Simulation summary

ordered Ga0.5Al0.5N (P3m1), C_N (next to 3 Al and 1 Ga), 1 in 18 | DFT-PBEsol | calculated widest gap near the Fermi level 2.529 eV | calculated gap between filled and empty levels 0.000 eV
Ca3SnTe4 (calcium tin telluride) (Pm-3m) | DFT (LDA) | electron effective mass 0.08 electron masses
InGa5Te6 (indium gallium telluride) (Cm) | r2SCAN+D4 | calculated band gap 1.02 eV
In5AlAs6 (indium aluminum arsenide) (P1), Mg_In (site 2 of 5), 1 in 20 | DFT-PBEsol | calculated gap between filled and empty levels 0.000 eV
cadmium tin arsenide (CdSnAs2) (R-3m), (11-20) slab, 6.0 Å film | RPBE (remark: doubtful: it includes the strain energy of another functional's geometry) | surface energy 0.37 J/m²
intermetallic Ag3Al4 (I4/mmm), B_Al (next to 4 Ag and 8 Al), 1 in 20 | DFT-r2SCAN | density of states within about 0.4 eV of the Fermi level 0.316 states/eV per atom
NbTaSc2N4O2 (Amm2) | DFT-r2SCAN | volume 16.4 Å³ per atom
SnZr3GeC3 (R3m) | PET-MAD-S 1.6 (machine-learned potential) | bulk modulus 95 GPa
hcp gadolinium (P63/mmc) | DFT-PBE | volume 33.5 Å³ per atom; vs measured: volume 33.05 Å³/atom (106 K, diffraction)
ordered In0.75Ga0.25Se (Pm) | optB88-vdW | formation energy -0.53 eV per atom
Pd2PtCo3O6 (palladium platinum cobalt oxide) (C2/m), (1 0 0) slab, 14.7 Å film | DFT-PBEsol | work function 4.90 eV
intermetallic CoNiAl2 (P4/mmm), (1 1 0) slab, 10.2 Å film | DFT-r2SCAN | magnetic moment 0.17 μB per atom